Within r²SCAN+rVV10, Li$_2$PbSnCl$_8$ in P$\bar{1}$, triclinic is found to have a V/N of 25.2 Å3/atom. C$_6$H$_4$HgN$_4$S$_2$ in C2/c, monoclinic was studied in r²SCAN+rVV10, where its V/N equals 13.2 Å3/atom. As measured, it has a volume of 13.80 Å³/atom (100 K, diffraction).